Calculated properties

| compound | symmetry | case | lab value | functional | remark | result |
|---|---|---|---|---|---|---|
| molysite (ferric chloride) | - | - | formation enthalpy = -399.49 kJ/mol, or -1.0351 eV/atom (298.15 K) | r2SCAN+U+rVV10 | - | E_f -1.05 eV/atom |
| GaCr3TiSe8 | R3m, no. 160 | - | - | r2SCAN and PBEsol+U | - | electronic contribution to the dielectric constant 12.9; phonon contribution to the static permittivity 2.46; index of refraction (n) 3.59; birefringence Δn 0.091; reflectivity below the band gap 0.318; electronic dipole polarizability 54.1 Å³ per formula unit |
| ZrCl | R-3m | holes | - | HSE06 with spin–orbit coupling | - | S at carrier concentration 1e+18 cm⁻³ and T = 900 K -34 uV/K; S at carrier concentration 1e+19 cm⁻³ and T = 900 K -33 uV/K; S at carrier concentration 1e+20 cm⁻³ and T = 900 K -22 uV/K; S at carrier concentration 1e+21 cm⁻³ and T = 900 K 36 uV/K |
| MgMn5O8 | I-4m2, no. 119 | for T = 300 K | - | r2SCAN+U | - | lattice component of thermal conductivity (κl) 14 W/mK; lattice thermal conductivity κ_pure of isotopically pure material 14 W/mK; phonon thermal conductivity κph in grains of size 100 nm 7.9 W/mK; lattice thermal diffusivity αL 4.9 mm²/s; isochoric heat capacity Cv 2.83 MJ/(m³ K); anharmonic phonon line width in % of frequency (heat-capacity-weighted average) 1.3 |
| CaMn2O6 | C2/m, no. 12 | - | - | r2SCAN+U and HSE06 | - | maximum polar LO phonon wavenumber 774 cm^-1 |
| CoNiSi4 | P4/mmm, no. 123 | for T = 300 K | - | r2SCAN meta-GGA | - | cubic-to-harmonic force ratio in percent at classical thermal displacements 15; 4ph percentage of the scattering rate of heat-carrying modes 5; Wigner coherence term as a percentage of total κL 1 |
| MgSc2Te4 | Fd-3m, no. 227 | - | - | r2SCAN+rVV10 | - | one-dimensional rms displacement of Mg atoms at 0 K 0.061 Å; one-dimensional rms displacement of Sc atoms at 0 K 0.052 Å; one-dimensional rms displacement of Te atoms at 0 K 0.041 Å |
| Sc3InS6 | R3 | - | - | r2SCAN meta-GGA | - | Sc–S nearest-neighbor distance 2.55 Å; In–S nearest-neighbor distance 2.56 Å |
| ZrPtSi | Pnma | - | - | r2SCAN with spin–orbit coupling | The undoped crystal's own electrons and holes change the coefficient by 10 μV/K or more up to 10²¹ per cm³ at 300 K, up to 10²¹ at 600 K and up to 10²¹ at 900 K, and the second set's often at heavier doping and lower temperature too. Those values, of which some even have their sign reversed, hang on the overlap, and on giving electrons and holes the same relaxation time. HSE06 gives these bands no gap | intrinsic σ/τ at room temperature 20 ×10¹⁸ per Ω m s; intrinsic σ/τ at 600 K 26 ×10¹⁸ per Ω m s; intrinsic σ/τ at 900 K 33 ×10¹⁸ per Ω m s |
| Li2NiO3 | C2/m, no. 12 | - | - | r2SCAN+U | - | √⟨u_a²⟩ of Li at 298 K 0.108 Å; √⟨u_b²⟩ of Li at 298 K 0.103 Å; root-mean-square displacement of lithium along the c axis at 298 K 0.105 Å; √⟨u_a²⟩ of Ni at 298 K 0.049 Å; √⟨u_b²⟩ of Ni at 298 K 0.049 Å; root-mean-square displacement of nickel along the c axis at 298 K 0.053 Å |
| Ba2OBr2 | Ibam, no. 72 | CB electrons | - | r2SCAN with spin–orbit coupling | - | S at carrier concentration 1e+18 cm⁻³ and T = 900 K -572 uV/K; S at carrier concentration 1e+19 cm⁻³ and T = 900 K -375 uV/K; S at carrier concentration 1e+20 cm⁻³ and T = 900 K -188 uV/K |
| spinel CuIn5S8 | - | - | CuIn5S8 (thiospinel, F-43m): highest zone-centre phonon = 360 cm⁻¹ (film, 300 K, Raman) | r2SCAN meta-GGA | without LO-TO splitting | ω_max(Γ) 361 cm^-1 |